Compound & Symmetry & Functional & Remark & Formation energy per atom [eV/atom] & experiment \\
\hline
cubic perovskite CsGeI3 & - & DFT (PBE) & doubtful: it includes the strain energy of another functional's geometry & -0.93 & - \\
CaSrTi2O6 & P4/mmm & SevenNet-0+D3(BJ) (machine-learned potential) & - & -3.24 & - \\
CaIn2Si2 & P4mm & DFT (PBEsol) & - & 0.05 & - \\
GeHfO4 & Cmmm & revPBE & - & -2.38 & - \\
LuMn2BSi & Cmcm & DFT (PBE) & - & -0.41 & - \\
Ta2Mo2SeTe7 & P3m1 & SevenNet-l3i5 (machine-learned potential) & doubtful: it includes the strain energy of another functional's geometry & -0.37 & - \\
HfTiWN3 & P3m1 & PW91 & - & -1.14 & - \\
TaNb2CN2 & P-6m2 & DFT (PBE) & - & -0.88 & - \\
In2GaPSb2 & P3m1 & PET-OMat-S (machine-learned potential) & - & -0.12 & - \\
Nb2PtNiSi2 & P21/m & SevenNet-l3i5 (machine-learned potential) & - & -0.79 & - \\
CaSrRu2O6 & Fm-3m & DFT (PBEsol) & - & -1.80 & - \\
PtGe & F-43m & DFT (PBE) & - & -0.19 & PtGe (Pnma): formation enthalpy = -90.79 kJ/mol (direct synthesis calorimetry) \\